Simulation summary

Task: estimate the PBE0@PBE result for Bi2Na2S3Te (Cm).
Answer: theoretical minimum direct band gap 2.552 eV

Q: What does r2SCAN give for a sheet of CdZnCl4 (cadmium zinc chloride) (C2/m) (1 layer)?
A: The theoretical minimum direct band gap is 4.769 eV.

Q: What does HSE06@PBE give for the (110) surface of SiO2 (I-4) (12.5 Å film)?
A: The theoretical minimum direct band gap is 5.573 eV.
In the lab, bulk SiO2 (P42/mnm) shows an optical gap of 8.75 eV (single crystal, 290 K, optical absorption threshold).

Q: What does HSE06@PBE give for a sheet of anhydrous lithium hydroxide (LiOH) (P4/nmm) (3 layers)?
A: The theoretical minimum direct band gap is 5.529 eV.

Q: What does LDA give for the (110) surface of zinc-blende CdS (F-43m) (4.2 Å film)?
A: The theoretical minimum direct band gap is 2.253 eV.
In the lab, bulk CdS (cubic, F-43m) shows a band gap of 2.5 eV (direct).

Task: estimate the HSE06@PBE result for a sheet of SnSSe (P21/m) (2 layers).
Answer: theoretical minimum direct band gap 1.755 eV

Q: What does LDA give for a Ga3PAs2(0 1 0) slab (Imm2) (12.0 Å film)?
A: The theoretical minimum direct band gap is 0.999 eV.

Q: What does HSE06 give for the (10-10) surface of ScAlN2 (R-3m) (3.5 Å film)?
A: The theoretical minimum direct band gap is 2.712 eV.

Q: What does HSE06@PBE give for the (1 1 0) face of zinc telluride (ZnTe) (F-43m) (13.1 Å film)?
A: The theoretical minimum direct band gap is 2.443 eV.
As measured, bulk ZnTe (F-43m) has a band gap of 2.26 eV (bulk).

Task: estimate the HSE06+D3(BJ) result for Sc5AlN6 (C2/m).
Answer: theoretical minimum direct band gap 1.458 eV

Task: estimate the r²SCAN+rVV10 result for a SnGeSeTe(11-20) slab (R3m) (8.4 Å film).
Answer: theoretical minimum direct band gap 0.850 eV

Task: estimate the HSE06 result for the (11-20) surface of SnGe4SeTe4 (R3m) (8.4 Å film).
Answer: theoretical minimum direct band gap 1.117 eV

Q: What does rev-vdW-DF2 give for dithallium oxide (Tl2O) (R-3m)?
A: The theoretical minimum direct band gap is 0.535 eV.

Task: estimate the HSE06@PBE result for a (100) film of Ga2PAs (about 8 Å thick ({11-20} on the underlying hexagonal axes)).
Answer: theoretical minimum direct band gap 2.445 eV

Q: What does HSE06@PBE give for a scheelite-type lead molybdenum oxide(0 0 1) slab (6.0 Å film)?
A: The theoretical minimum direct band gap is 4.511 eV.

Q: What does WC give for a Sn2GeSeTe2(11-20) slab (P3m1) (8.7 Å film)?
A: The theoretical minimum direct band gap is 0.838 eV.